Computed values

## wurtz-stannite AgCd2GaSe4
r2SCAN meta-GGA results
volume: 26.9 A^3/atom

## LuInSe2 in #160
DFT (PBEsol) results
volume: 26.3 A^3/atom

## LaYIn2Sc4Te4 in #107
DFT (PBEsol) results
volume: 26.1 A^3/atom

## AgAuAl2Se4 in #82
HISS results
volume: 24.2 A^3/atom

## Cd5S3Te2 in I-4m2
MACE-MPA-0 (machine-learned potential) results
volume: 30.1 A^3/atom

## WMoS4 in P-6m2, -1% uniaxial strain along [11-20]
GFN1-xTB (tight binding) results
remark: doubtful: it relaxed to a cell whose proportions differ from the given one's by over 8%
volume: 17.2 A^3/atom

## CuAlGe in #216
PET-OMAD-S (machine-learned potential) results
volume: 16.5 A^3/atom

## BaNi2P2 in #139, at a pressure of 4.5 GPa
r2SCAN meta-GGA results
volume: 17.5 A^3/atom

## TiGe in P-6m2
DFT (PBEsol) results
volume: 20.8 A^3/atom

## Cd4PbTe5 in #160
MACE-MPA-0+D3(BJ) (machine-learned potential) results
volume: 37.3 A^3/atom

## CdZnS2 in #160, uniaxial strain ∥ [0001]: -2.4%
r2SCAN meta-GGA results
volume: 22.2 A^3/atom

## cupric selenite in #2, at a pressure of 8 GPa
CHGNet 0.3.0+D3(BJ) (machine-learned potential) results
remark: not the ground state
volume: 10.4 A^3/atom
observed: CuSeO3 (P21/c) at ambient pressure: volume 13.36 Å³/atom (diffraction)

## Ba2CdSbO6 in #225
r2SCAN+D3(BJ) results
volume: 14.7 A^3/atom

## MgHg2Te3 in #44
PET-OMat-S (machine-learned potential) results
volume: 36.0 A^3/atom

## Mg2Cd3SSe4 in #160
PET-MAD-S 1.6 (machine-learned potential) results
volume: 27.0 A^3/atom

## V2TaCrNb2C6 in C2
r2SCAN meta-GGA results
remark: not the ground state; doubtful
volume: 10.2 A^3/atom

## BaSbO3 in #148, biaxial ε∥ = -2.25%, (11-20) plane
DFT (PBEsol) results
volume: 14.7 A^3/atom

## Cs3FI2 in #164
r2SCAN meta-GGA results
volume: 45.7 A^3/atom

## CsCuTe in #194
PBEsol+U results
volume: 33.5 A^3/atom

## Ca4GeSe5 in #79
HSEsol results
volume: 25.0 A^3/atom

## Ti4Fe in #87, at a pressure of 6 GPa
DFT (PBEsol) results
volume: 14.3 A^3/atom

## WB in P21/m
HISS results
volume: 10.2 A^3/atom
observed: WB (I41/amd): volume 10.27 Å³/atom (diffraction)

## V6Cu3Ag in #38
r2SCAN meta-GGA results
volume: 13.1 A^3/atom

## AgAlCl3Br in #1
SevenNet-0+D3(BJ) (machine-learned potential) results
volume: 27.6 A^3/atom